DFT results

We ran r2SCAN on InAg₂SbSe₄ (I-4m2, No. 119) (-1% (001) biaxial strain) and found that its strain component in the direction normal to (001) is 0.934 %.

We ran PBEsol+DMFT on Pt₇Cr (I4/mmm, No. 139) (uniaxial strain ε = +1.5% along [001]) and found that its largest long-lived d-shell local moment in the paramagnetic state is 3.392 μ_B and its maximum instantaneous local moment of a d shell is 3.661 μ_B.

When SnHf₃Cd₄O₁₂ (P-1, No. 2) (uniaxial strain ε = +3% along [001]) is calculated with r2SCAN, the volume is 12.5 Å^3/atom.

We ran r2SCAN on Al₂CoSeO₈ (Cmmm, No. 65) (keeping the CoAl₂TeO₈ lattice) and found that its maximum local spin moment is 0.727 μ_B.

When barium magnesium fluoride (Cmcm, No. 63) (uniaxial strain ε = +1% along [010]) is calculated with HSE06, the longest Ba–X distance (X = first-shell neighbor) is 3.013 angstrom and the average Poisson strain is -0.130 %.

When SnGe₄Pb₇ (P3m1, No. 156) is calculated with PET-MAD-S 1.6 (machine-learned potential), the volume is 29.2 Å^3/atom.

We ran r2SCAN+D3(BJ) on C₁₄H₁₀N₄ (P-1, No. 2) and found that its volume is 9.4 Å^3/atom. In the lab, it shows a volume of 9.92 Å³/atom (296 K, diffraction).

When Ga₄ScZr (P6/mmm, No. 191) is calculated with r2SCAN, the cell length a is 4.257 angstrom, the cell length c is 6.647 angstrom, the mass per unit volume is 6.606 g/cm^3 and the mean NN distance is 2.628 angstrom.